Computed values

Crystal  Space group  Functional  Remark  Result  expt.
Li3NiCr2O6  P-1  r2SCAN+U  -  average volume per atom 9 Å³ per atom  -
HgAl(CO3)2  R-3  r2SCAN meta-GGA  the magnetic order is undecided  maximum on-site magnetic moment 0.30 μB; saturation magnetic polarisation Js 0.00 T  -
BaGa4  I4/mmm  the RPA on formation and cohesion (on PBEsol's orbitals)  -  ΔEf^RPA -0.49 eV atom⁻¹; RPA atomization energy per atom 2.97 eV atom⁻¹  -
K2TlAgF6  Fm-3m  HSE06 hybrid DFT  -  calculated Eg^dir 1.90 eV  -
high-temperature hexagonal cesium trichlorocuprate(II)  P63/mmc  DFT (PBE)  -  average volume per atom 28 Å³ per atom  CsCuCl3 (P6122): volume = 26.94 Å³/atom (diffraction)
Ni3C  R-3c  DFT (PBE)  -  crystallographic density Dx 7.89 g/cm3; formation energy with respect to competing phases 58 meV per atom; energy of cohesion 5.48 eV atom⁻¹; density of states at the Fermi level 0.73 per eV per atom  Ni3C (trigonal, R-3c): density = 7.957 g/cm³
SrHfN2  I41/amd  HSE06 hybrid DFT  -  calculated Eg^dir 0.89 eV; crystallographic density Dx 8.46 g/cm3; formation energy with respect to competing phases 259 meV per atom  -
Cu6CrO8Cl  Fm-3m  r2SCAN meta-GGA  -  average volume per atom 11 Å³ per atom  -
NpCoSi2  Cmcm  r2SCAN meta-GGA  -  average volume per atom 16 Å³ per atom  -
uranium arsenide  Pm-3m  DFT (PBE)  -  maximum on-site magnetic moment 2.35 μB; saturation magnetic polarisation Js 0.76 T; spin polarization ratio at the Fermi energy (absolute value) 76 %; energy advantage of parallel spin alignment over the best alternative arrangement 124 meV per magnetic atom  UAs (phase not stated): ordered moment = 2.2 μB (for U, 4.2 K, +--+ antiferromagnetic structure, neutron diffraction)
MnPoBr6  C2  r2SCAN+U+rVV10  -  formation energy -0.8 eV atom⁻¹  -
KNb3Te6  P-62m  r2SCAN+rVV10  -  average volume per atom 33 Å³ per atom  -